DFT results

NbSiC2 (space group P3m1) / PET-OMAD-S (machine-learned potential) / shear modulus (Hill average) 71.17 GPa / Young's modulus (Hill average) 190.4 GPa / elastic constant C11 323.4 GPa / elastic constant C12 113.5 GPa / elastic constant C13 127.2 GPa / elastic constant C33 387.5 GPa
Zr2Ti3N5 (space group C2/m), -2.4% uniaxial strain along [001] / DFT-PBE / lattice constant a 10.34 Å / lattice constant b 3.137 Å / lattice constant c 7.447 Å / density 6.210 g/cm³ / mean distance to the nearest neighbour 2.131 Å / shortest distance from Zr to its first shell of neighbours 2.197 Å
Li2Au3H6 (space group C2/m) / optB88-vdW (remark: without LO-TO splitting) / top optical phonon 2124 cm⁻¹
anatase titanium(IV) oxide / DFT (LDA) / density 3.991 g/cm³ / mean distance to the nearest neighbour 1.915 Å / lattice constant a 3.747 Å / lattice constant c 9.467 Å / mean distance from the Ti site to its 6 nearest neighbours 1.933 Å [observed: density = 3.9 g/cm³ (anatase, specific gravity), a = 3.782, c = 9.502 Å (anatase, single crystal, diffraction)]
SnGeO4 (space group Cmmm) / GW (G₀W₀@PBEsol) / calculated smallest direct gap 2.125 eV
trigonal Se (space group P3121) / DFT-HSE06 / calculated band gap 1.62 eV [observed: band gap = 1.79 eV (hexagonal (grey, metallic), 300 K)]
NiPt (space group P-6m2) / DFT-PBE / density of states within about 0.2 eV of the Fermi level 1.817 states/eV per atom / spin polarisation near the Fermi level -75.79 % / largest spin moment on one atom 0.844 μB [observed: Ni0.5Pt0.5 (alloy, Fm-3m): ordered moment = 0.28 μB (for Ni, magnetic diffuse neutron scattering)]
RbCuO (space group I4/mmm), started as I4/m / MACE-MPA-0 (machine-learned potential) / energy of formation -1.05 eV per atom
SnGeSe2 (space group R-3m), +1% biaxial strain in the (0001) plane / DFT-PBEsol / volume 24.0 Å³ per atom
NdCo10Si2 (space group P4/nmm) / DFT-PBE / volume 12.3 Å³ per atom
Hf3Zr4Sn (space group Pmm2) / DFT-PBE / volume 22.8 Å³ per atom
Nb2SiC (space group P4/mmm) / MACE-MPA-0 (machine-learned potential) / volume 14.0 Å³ per atom
AgTaP2 (space group R-3m), at 10 GPa / DFT-PBE / mean Fermi velocity 4.114 10⁵ m/s
Cs2PbCdBr6 (space group Pmm2), -1.2% uniaxial strain along [010] / DFT (LDA) / volume 34.8 Å³ per atom
TiWN2 (space group P-6m2) / DFT-PBE / mean Fermi velocity 2.312 10⁵ m/s
iron(III) phosphide (FeP) (space group Pnma), on the lattice of FeAs / DFT-PBEsol (remark: doubtful: the average over energy may be far from the value at the Fermi level itself, and can even change the other way) / density of states within about 0.4 eV of the Fermi level 0.580 states/eV per atom
AuCu3Sn4 (space group C2/m) / MS2 / density of states within about 0.2 eV of the Fermi level 0.310 states/eV per atom
TaNb3As2N2 (space group Cm) / DFT-PBE / calculated band gap 0.00 eV
hexagonal WC (space group P-6m2) / DFT-PBEsol / elastic constant C33 984.0 GPa / elastic constant C44 320.0 GPa / Drude plasma energy (mean over directions) 3.279 eV / Drude plasma energy (in the basal plane) 3.310 eV / Drude plasma energy (along c) 3.216 eV / resistivity times mean free path, ρλ (mean over directions) 25.14 10⁻¹⁶ Ω m² [observed: C33 = 972 GPa (single crystal), C44 = 328 GPa (single crystal, ultrasonic pulse-echo)]
Mg2SnSiO6 (space group R3) / MACE-MPA-0 (machine-learned potential) / shear modulus (Hill average) 84.71 GPa / Young's modulus (Hill average) 214.9 GPa / elastic constant C11 322.9 GPa / elastic constant C12 125.0 GPa / elastic constant C13 66.63 GPa / elastic constant C33 253.8 GPa
zincblende cadmium(II) selenide (space group F-43m) / GW (G₀W₀@PBE) / calculated band gap 1.27 eV [observed: band gap = 1.7 eV (zincblende, 300 K)]
3R-YCuO2, +0.5% uniaxial strain along [0001] / DFT-PBEsol / energy relative to the unstrained cell 0.258 meV/atom / uniaxial stress, positive in tension 1.099 GPa
Ba3FeN3 (space group P63/m), -4.5% biaxial strain in the (0001) plane / r2SCAN+rVV10 / net moment 0.00 μB per atom
Ruddlesden-Popper Sr2HfO4, at 4 GPa / DFT-PBE / volume 15.1 Å³ per atom